DFT results

PBE gives alpha-quartz silicon(IV) oxide [P3221] (+0.8% (0001) biaxial strain) a calculated min. direct gap of 5.936 eV. As measured, unstrained SiO2 (P42/mnm) has an optical gap of 8.75 eV (single crystal, 290 K, optical absorption threshold).
SCAN gives AlTaO4 [Cmc21] (on the lattice of ScTaO4) a calculated min. direct gap of 3.900 eV.
LDA predicts that RbHgF3 [Pm-3m] (+1% biaxial strain in the (001) plane) has a calculated min. direct gap of 2.360 eV.
PBE0@PBE predicts that SnCdMgGeO6 [R3] has a calculated min. direct gap of 4.003 eV.
LDA gives Na2Zn2O3 [P43212] (-1% biaxial strain in the (100) plane) a calculated min. direct gap of 1.219 eV.
r2SCAN+D3(BJ) gives Al2NP [P-6m2] a calculated min. direct gap of 1.666 eV.
HSE06 gives Al4Se3S [P3m1] a calculated min. direct gap of 3.143 eV.
PBE0 predicts that VSeO4 [P21/c] (non-spin-polarized) has a calculated min. direct gap of 2.679 eV.
PBEsol predicts that K2TaNbO6 [Amm2] has a calculated min. direct gap of 2.175 eV.
PBE predicts that a 2D sheet of germanium(II) selenide (+6% uniaxial strain along the shortest lattice vector) (remark: doubtful: the k-points may have missed a band edge, or a crossing of bands) has a calculated min. direct gap of 0.952 eV.
mBJ predicts that tetragonal lead(II) titanate [P4mm] (+1% (110) biaxial strain) has a calculated min. direct gap of 3.630 eV.
r2SCAN gives magnesium monosulfide [P3m1] (-1% (0001) biaxial strain) a calculated min. direct gap of 4.169 eV.
GW (G₀W₀@PBE) gives bismuth oxyselenide [I4/mmm] (uniaxial strain ε = -0.8% along [001]) a calculated min. direct gap of 2.053 eV.
HSE06 predicts that AlGa3O6 [R3] has a calculated min. direct gap of 4.928 eV. In the lab, Al0.5Ga1.5O3 (alloy, monoclinic beta, C2/m) shows a band gap of 5.15 eV (film, XPS energy loss onset).
GW (G₀W₀@PBE) gives TlKCl2 [P-3m1] (with the lattice vectors of KTlBr2) a calculated min. direct gap of 5.692 eV.
HSE06@PBE predicts that lithium bisulfide [Pmc21] (uniaxial strain ε = -2% along [010]) has a calculated min. direct gap of 4.584 eV.